First-principles data

DFT (PBEsol) run on BaSr₅SSe₃Te₂ [Cm], under uniaxial strain of -1.6% in the [100] direction (remark: without LO-TO splitting) finished: top zone-centre optical mode = 188 cm⁻¹
r2SCAN meta-GGA run on B₄NP₂As [Cm] finished: average B-site bond length (first coordination sphere) = 1.864 Å
HSE06 hybrid DFT run on MgBeGe₂P₄ [I-4] finished: computed E_gap = 1.90 eV
DFT-LDA run on ordered LiCl₀.₅I₀.₅ [I-42d], -3% (001) biaxial strain finished: strain-induced change in total energy = 2.563 meV atom⁻¹, mean in-plane stress σ∥ (positive = tensile) = -0.596 GPa
HSE06 hybrid DFT run on Ti₃RuCN₃ [Pmm2] finished: computed E_gap = 0.00 eV
r²SCANh run on Sr₂SCl₂ [R-3m] finished: computed Eg^dir = 5.209 eV
MACE-MPA-0 (machine-learned potential) run on Zr2TaSiC4 [P3m1], -1.5% biaxial strain in the (11-20) plane finished: lowest optical phonon frequency at Γ (imaginary shown as negative) = 58.17 cm⁻¹
HSE06 hybrid DFT run on Li₂PdO₃ [C2/m] finished: computed E_gap = 3.20 eV; vs measured: band gap 2.29 eV (UV-vis diffuse reflectance)
r2SCAN meta-GGA run on LiCaTeI [R3m] finished: D_calc = 3.123 g/cm^3, mean nearest-neighbor separation = 2.846 Å, lattice parameter along the a axis = 4.886 Å, unit cell dimension c = 23.27 Å, mean Ca-site bond distance (CN = 4) = 3.029 Å
LAK run on TiAgAl₂ [P-6m2] finished: DOS within ~0.2 eV of EF = 0.453 states/eV per atom, average Fermi velocity = 4.114 10⁵ m/s
r2SCAN meta-GGA run on CuSnF₆ [P-1] finished: lowest optical phonon frequency at Γ (imaginary shown as negative) = 110.4 cm⁻¹
MN12-SX run on HZnOF [Pnma], strained +3% in shear between [100] and [010] finished: computed Eg^dir = 4.585 eV
rev-vdW-DF2 run on CrNb₂CN₂ [Immm] finished: DOS within ~0.4 eV of EF = 0.482 states/eV per atom, largest local spin magnetic moment μ_spin = 2.243 μB
CHGNet 0.3.0 (machine-learned potential) run on ilmenite-type LiNbO₃, -1% (11-20) biaxial strain finished: lowest optical phonon frequency at Γ (imaginary shown as negative) = 130.8 cm⁻¹
MACE-MPA-0+D3(BJ) (machine-learned potential) run on ordered Sc₀.₂₅In₀.₂₅Al₀.₅N [P2/m] finished: lowest optical phonon frequency at Γ (imaginary shown as negative) = 137.9 cm⁻¹
r2SCAN meta-GGA run on ZrPt₈ [I4/mmm] finished: E_f = -0.55 eV atom⁻¹